Au7P10I (P-31m): calculated and measured properties

Volume
- expt.: 20.44 Å³/atom (diffraction)
- calculated, DFT-r2SCAN: 20.86 Å³/atom
- calculated, DFT-PBE: 21.29 Å³/atom